First-principles data

According to r²SCAN+rVV10, the SrO(001)–Au(001) interface has an equilibrium interfacial distance d_0 of 2.67 Å.

At the r²SCAN+rVV10 level, Fm-3m Pt(111) on Pbca HfO2(011) shows a shortest nearest-neighbor distance across the interface of 2.02 Å and an interfacial dipole shift of 0.744 eV.

At the r²SCAN+rVV10 with HSE06 band edges level, Cs2TeCl6(100)/Ca4Sb2O(001) shows a valence band offset of Cs2TeCl6 with respect to Ca4Sb2O of -2.64 eV and a conduction band offset of Cs2TeCl6 with respect to Ca4Sb2O of -0.815 eV.

At the r²SCAN+rVV10 level, monolayer InSe on As(0001) shows an unrelaxed separation energy per unit area of 0.228 J/m², a monolayer–substrate separation of 3.37 Å, a work function Φ of the contact of 4.65 eV and a ΔE_vac on adding the sheet of -0.00471 eV.

According to HSE06 + spin-orbit coupling, Ge/Si0.875Ge0.125 on Si0.03Ge0.97(001) has a conduction band offset of Si0.875Ge0.125 with respect to Ge of -0.670 eV, a valence band offset of Ge with respect to Si0.875Ge0.125 of 0.468 eV, a theoretical energy gap of Ge of 0.715 eV and a theoretical energy gap of Si0.875Ge0.125 of 0.513 eV.

At the r²SCAN+rVV10 with HSE06 band edges level, LaOCl(001)/BaO(100) shows a valence band offset of LaOCl with respect to BaO of -3.76 eV and a conduction band offset of LaOCl with respect to BaO of -1.38 eV.

At the r²SCAN+rVV10 with HSE06 band edges level, Cmcm TlI(010) on R-3c Al2O3(01-12) shows a valence band offset of TlI with respect to Al2O3 of 2.36 eV and a conduction band offset of TlI with respect to Al2O3 of -3.59 eV.

According to r2SCAN meta-GGA, InGaAl2O6 [C2/c] has a total magnetic moment per atom of 0.00 μB/atom.

At the r²SCAN+rVV10 level, BiOI(001) on a CsAu(100) substrate shows a W_sep of 0.240 J/m², a shortest nearest-neighbor distance across the interface of 3.13 Å and an interfacial dipole shift of -0.414 eV.

At the r²SCAN+rVV10 with HSE06 band edges level, Fm-3m Al(111) on Pm-3m Sr3BiN(110) (remark: this method failed a lab check: a barrier's change between two metals on one substrate) shows a Φ_Bn of 0.821 eV.

At the r²SCAN+rVV10 level, CdTeI [C2/m] shows a total magnetic moment per atom of 0.00 μB/atom.

According to r²SCAN+rVV10, Ta5Si3(110) on a TeO2(110) substrate has a shortest nearest-neighbor distance across the interface of 1.76 Å and an interfacial dipole shift of -0.226 eV.

According to r²SCAN+rVV10 with HSE06 band edges, CoSi2(110)/single-layer GaSe (remark: this method failed a lab check: a barrier's change between two contacts, against spectra) has a Φ_Bn of 0.992 eV and a Φ_Bp of 2.00 eV.

At the r²SCAN+rVV10 level, LuPd(110) on a LaYO3(100) substrate shows a shortest nearest-neighbor distance across the interface of 2.12 Å and an interfacial dipole shift of 1.63 eV.

According to r²SCAN+rVV10, GaS on BiITe has an interlayer binding energy of 11.7 meV Å⁻², an interlayer distance d of 3.60 Å and a dipole-induced potential step at the interface of -0.0220 eV.

At the an optimally tuned hybrid (PBE-based) level, Mg2ZnAs2 [P3m1] shows an optimally tuned short-range exact-exchange fraction of 27.4 % and a spread of the WF selected for tuning of 3.50 Å².

At the r2SCAN meta-GGA level, Ba3(AsO4)2 (tribarium diarsenate) [R-3m] shows an average volume per atom of 15.8 Å3/atom. Experiment gives Ba3(AsO4)2 (R-3m) a volume of 15.63 Å³/atom (diffraction).

According to r²SCAN+rVV10, F-43m CdSe(110) on Pm-3m K3AuO(110) has a W_sep of 0.273 J/m², a shortest nearest-neighbor distance across the interface of 3.23 Å and an interfacial dipole shift of 2.41 eV.

According to r²SCAN+rVV10, B6O(10-11) on a TiO2(101) (P42/mnm) substrate, fit 2 has a W_sep of 3.54 J/m², a shortest nearest-neighbor distance across the interface of 1.44 Å and an interfacial dipole shift of 0.836 eV.

At the r²SCAN+rVV10 level, ThTe(110) on a K2S(110) substrate, fit 2 (remark: this method failed a lab check: work of separation) shows a W_sep of 0.974 J/m².

At the r²SCAN+rVV10 level, GdScO3(001) on a RbCl(110) substrate shows a W_sep of 0.587 J/m², a shortest nearest-neighbor distance across the interface of 2.68 Å and an interfacial dipole shift of 1.28 eV.

At the r²SCAN+rVV10 with HSE06 band edges level, the Ti-terminated CaTiO3(010)–Pb(001) interface shows a Φ_Bn of 0.456 eV.

According to r²SCAN+rVV10, Nb21S8(110) on a Ru(10-10) substrate has a W_sep of 5.05 J/m², a shortest nearest-neighbor distance across the interface of 2.35 Å and a Φ(Nb21S8) − Φ(Ru) of -1.33 eV.

According to r2SCAN meta-GGA, HfCuSiAs (102) [P4/nmm] has a WF of 4.23 eV.

At the r²SCAN+rVV10 with HSE06 band edges level, AlAs(110)/BP(110) shows a valence band offset of AlAs with respect to BP of -0.575 eV and a conduction band offset of AlAs with respect to BP of -0.545 eV.

At the r²SCAN+rVV10 level, Cu2GeTe3(121) on a hexagonal MoS2(0001) substrate (remark: this method failed a lab check: work of separation) shows a W_sep of 0.225 J/m².

At the r²SCAN+rVV10 level, AlB2(10-12) on a Cu2HgSiTe4(001) substrate shows a shortest nearest-neighbor distance across the interface of 2.15 Å and an interfacial dipole shift of -0.179 eV.

At the r2SCAN meta-GGA level, CuSn2Sb3 [P3m1] shows a theoretical density of 6.59 g cm⁻³, a formation energy with respect to competing phases of 112 meV atom⁻¹, a cohesive energy per atom of 2.91 eV per atom and a Fermi-level density of states of 0.47 per eV per atom.

According to r²SCAN+rVV10, Al(110) on a Ta3Al2C(110) substrate has a W_sep of 3.30 J/m², a shortest nearest-neighbor distance across the interface of 2.59 Å and a Φ(Al) − Φ(Ta3Al2C) of 0.201 eV.

According to r²SCAN+rVV10, P-3m1 CaCd2Sb2(0001) on R-3m GeSb2Te4(0001) has a W_sep of 0.366 J/m², a shortest nearest-neighbor distance across the interface of 3.00 Å and an interfacial dipole shift of 0.166 eV.

At the r²SCAN+rVV10 level, Nd2O2Se(01-11) on a Sb2S3(101) substrate shows a W_sep of 0.635 J/m², a shortest nearest-neighbor distance across the interface of 2.71 Å and an interfacial dipole shift of -1.10 eV.

At the r²SCAN+rVV10 level, P4/mbm Hf3Si2(110) on R-3m SnSb2Te4(0001) shows a shortest nearest-neighbor distance across the interface of 2.69 Å and an interfacial dipole shift of -0.386 eV.